Computed values

r²SCAN+rVV10 run on Ba2BiInSe5 (Cmc21) finished: lattice parameter a = 4.325 angstrom, b = 19.093 angstrom, c-axis length = 13.230 angstrom [lab value: a = 4.328, b = 19.117, c = 13.181 Å (293 K, diffraction, on the paper's own axes)]
PBE+D3 run on kyawthuite (bismuth antimonate) (remark: the highest polar mode's) finished: Γ-point TO mode frequency = 662 1/cm